crystal; space group; system; functional; remark; result; lab value
RaPbSO6; P312; -; r²SCAN; -; lowest Γ-point phonon frequency excluding acoustic modes (imaginary reported as negative) 70.53 cm-1; -
IrCoSb₂Te₂; P2₁, No. 4; -; SevenNet-0 (machine-learned potential); -; "transverse sound velocity v_t of the polycrystalline aggregate 1.831 km s⁻¹; Debye temperature from elastic constants 219.8 K"; -
Ag₄NaBr₅; I4/mmm, No. 139; -0.8% equibiaxial strain in (001); r²SCAN; -; V/N 24.3 Å^3/atom; -
BaTeI; Immm, No. 71; -; r²SCAN; -; E_f -1.84 eV per atom; -
AuNb₇; P4/mmm, No. 123; -; rev-vdW-DF2; -; V/N 18.0 Å^3/atom; -
K₃CsCl₄; Cmmm, No. 65; +3% equibiaxial strain in (010); GGA-PBEsol; -; "strain energy 7.042 meV/atom; direction-averaged in-plane stress σ_ip (positive for tension) 1.032 GPa"; -
Pt4S2Se5Te; P3m1; +1% biaxial strain in the (0001) plane; r2SCAN+D3(BJ); -; strain perpendicular to the (0001) plane -1.974 %; -
GeSi6C; P3m1; +0.5% biaxial strain in the (0001) plane; GFN1-xTB (tight binding); -; "strain energy 0.577 meV/atom; direction-averaged in-plane stress σ_ip (positive for tension) 0.957 GPa"; -
BiSc₂NaO₆; R3, No. 146; under an applied pressure of 8 GPa; HSE; -; calculated direct gap E_g,dir 3.750 eV; -
Sn₄Rh₄CaSr; Cmmm, No. 65; uniaxial strain ε = +3% along [001]; r²SCAN; -; lowest Γ-point phonon frequency excluding acoustic modes (imaginary reported as negative) 56.45 cm-1; -
IrGaGe; F-43m; -; r²SCAN; -; "DOS within ~0.2 eV of E_F 0.548 states/eV per atom; mean Fermi speed 7.381 10⁵ m/s"; -
Sn₂Rh; Fm-3m, No. 225; -; M06-SX; -; calculated energy band gap 0.00 eV; Sn2Rh (C16, I4/mcm): band gap 0 eV (a metal, no gap)
NaICl2; C2/c; -; r²SCAN; -; V/N 30.5 Å^3/atom; -
Mo₂Ti₂C₃; C2/m, No. 12; (001) biaxial strain, ε_∥ = +2.25%, ε_⊥ = 0; PET-OMat-S (machine-learned potential); -; lowest Γ-point phonon frequency excluding acoustic modes (imaginary reported as negative) 181.8 cm-1; -
strontium nitride fluoride; Fd-3m, No. 227; -; PET-MAD-S 1.6 (machine-learned potential); -; "longitudinal sound velocity v_l (polycrystalline) 5.062 km s⁻¹; transverse sound velocity v_t of the polycrystalline aggregate 3.071 km s⁻¹; Debye temperature from elastic constants 379.0 K"; -
Sn₅Si₇; Cm, No. 8; -; PET-OMAD-S (machine-learned potential); -; "isotropic shear modulus μ (Hill approximation) 20.86 GPa; E_Hill 54.99 GPa; ν_H 0.318; theoretical Vickers hardness (H_v, empirical model) 3.150 GPa; longitudinal sound velocity v_l (polycrystalline) 4.411 km s⁻¹; transverse sound velocity v_t of the polycrystalline aggregate 2.279 km s⁻¹"; -
Nb₃TaTi₂; P3m1, No. 156; -; r²SCAN; -; V/N 17.7 Å^3/atom; -
ZnMo₂Ti₃; P4/mmm, No. 123; -; PET-OMat-S (machine-learned potential); -; lowest Γ-point phonon frequency excluding acoustic modes (imaginary reported as negative) 42.25 cm-1; -
A15 AuNb₃; -; -1.5% equibiaxial strain in (111); PET-OMat-S (machine-learned potential); -; V/N 17.9 Å^3/atom; unstrained AuNb3 (Pm-3n): volume 17.56 Å³/atom (diffraction)
W₂Pt₂TiHf; Imm2, No. 44; -; r2SCAN+rVV10; -; V/N 17.0 Å^3/atom; -
HgPb₄Se₂Te₃; R3m, No. 160; -; r²SCAN; without LO-TO splitting; ω_max(Γ) 135 cm-1; -
CaTlInBrCl3; Cm; -; PET-OMAD-S (machine-learned potential); -; V/N 30.7 Å^3/atom; -
strontium orthogermanate; Ama2, No. 40; -; GGA-PBEsol; -; static k value 13.5; -
AlB₄N₅; I-4, No. 82; (001) biaxial strain, ε_∥ = +4.5%, ε_⊥ = 0; TM; -; calculated direct gap E_g,dir 4.870 eV; -